Simulation summary

Formula, Space group, System, Functional, Remark, Result, experimental value
Co2 Mn1 Sn1, Fm-3m, ε_biax = +0.5% in the (111) plane, DFT (r2SCAN), -, density of electronic states g(E) within roughly 0.2 eV on either side of the Fermi level 0.453 states/eV per atom; avg. Fermi velocity vF 4.727 10⁵ m/s; spin polarisation near the Fermi level 12.93 %; maximum site-projected spin moment 3.478 μ_B; E_strain 0.761 meV per atom; average in-plane stress (tensile positive) 1.830 GPa, "unstrained Co2 Mn1 Sn1 (L2_1, Fm-3m): ordered moment = 3.6 μB (for Mn)"
Bi2 Sb1 Zr3, Cmcm, -, DFT-PBEsol, -, density of electronic states g(E) within roughly 0.4 eV on either side of the Fermi level 0.612 states/eV per atom; G_Hill 60.28 GPa; VRH-averaged elastic modulus E 150.2 GPa; ν (Hill average) 0.246; longitudinal sound speed in the polycrystalline material 4.361 km/s; transverse elastic wave velocity in the polycrystal 2.531 km/s, -
I4 K1 Na3, Cmmm, -, SevenNet-0 (machine-learned potential), -, K0 12 GPa, -
C4H12F4O2Se2Sn2, P-1, at 2 GPa, r2SCAN+D3(BJ), -, electron band mass 1.25 m_0, -
Pb4GeS5, I4, -0.8% biaxial strain in the (001) plane, PET-OMAD-S (machine-learned potential), -, average volume per atom 24.3 Å^3/atom, -
NbGeO4, Cmmm, -, hybrid DFT (HSE06), -, computed energy gap 0.00 eV, -
rock-salt copper(I) hydride, -, -, DFT (LDA), doubtful, ν (Hill average) 0.398; longitudinal sound speed in the polycrystalline material 5.317 km/s; transverse elastic wave velocity in the polycrystal 2.193 km/s; θD from elastic constants 390.7 K, -
In1 Pt7, Fm-3m, in the Hg7In lattice, optB88-vdW, -, computed energy gap 0.00 eV, -
Au7 Li1, I4/mmm, -, HISS, -, computed energy gap 0.00 eV, -
monoclinic aluminium niobate, C2/m, -, r2SCAN+rVV10, doubtful, electron band mass 1.34 m_0, -
Cd4 Se5 Sn1, I-4, -, DFT (LDA), -, electron band mass 1.08 m_0, -
Ta2Co, I4/mcm, -, PET-OMAD-S (machine-learned potential), -, average volume per atom 15.1 Å^3/atom, volume = 15.49 Å³/atom (diffraction)
Fe2 Ni1 Sn3, Cmmm, -, PBEsol+SOC, -, density of electronic states g(E) within roughly 0.2 eV on either side of the Fermi level 0.738 states/eV per atom; maximum site-projected spin moment 1.715 μ_B; largest orbital moment magnitude on any atom 0.075 μ_B, -
Al1 Ru5 Ta4, P4/mmm, -, PET-OMat-S (machine-learned potential), -, K0 233 GPa, -
Co3Mo2Al, P4/mmm, -, hybrid DFT (HSE06), -, density of electronic states g(E) within roughly 0.2 eV on either side of the Fermi level 0.325 states/eV per atom; G_Hill 160.8 GPa; VRH-averaged elastic modulus E 400.5 GPa; elastic stiffness coefficient c11 536.6 GPa; elastic stiffness coefficient c12 99.22 GPa; elastic stiffness coefficient c13 165.3 GPa, -
MoCo4Cu, I422, -, PET-OMat-S (machine-learned potential), without LO-TO splitting, highest phonon wavenumber at q = 0 (without LO–TO splitting) 339 cm⁻¹, -
C6H15Cl3CuN2O, Pna2_1, -, HSE06+D3(BJ), -, magnetic moment per atom 0.04 μB per atom, -
Cu1 Ir1 Ni1, Imma, at 4.5 GPa, AM05, -, computed energy gap 0.00 eV, -
Ge3SnSe2Te2, P4mm, +0.8% uniaxial strain along [110], hybrid DFT (HSE06), -, cell parameter a 4.191 angstrom; unit-cell parameter c 12.04 angstrom; mass per unit volume 5.890 g/cm³; mean nearest-neighbour (NN) spacing 2.713 angstrom; min. Sn–1NN distance 2.965 angstrom; longest Sn–X distance (X = first-shell neighbor) 3.146 angstrom, -
Ag1 Mo1 Ru5 W1, Amm2, ε_biax = +0.8% in the (001) plane, DFT-PBEsol, -, average volume per atom 14.2 Å^3/atom, -
Mg2 Pb6 S1 Se6 Te1, I4mm, -, DFT (r2SCAN), -, average volume per atom 28.0 Å^3/atom, -
Mo1 Nb1 Se1 Te3, P-6m2, uniaxial strain ∥ [1-100]: -2.25%, r2SCAN+rVV10, -, average transverse strain 0.641 %, -
Sb4 Se1 Te5, Imm2, at 4.5 GPa, DFT (r2SCAN), -, cell parameter a 4.142 angstrom; b-axis length 6.095 angstrom; unit-cell parameter c 22.63 angstrom; mass per unit volume 6.998 g/cm³; mean nearest-neighbour (NN) spacing 2.984 angstrom; min. Se–1NN distance 2.902 angstrom, -
ZnCu2Al2Te6, P1, -, DFT (r2SCAN), -, average volume per atom 28.8 Å^3/atom, -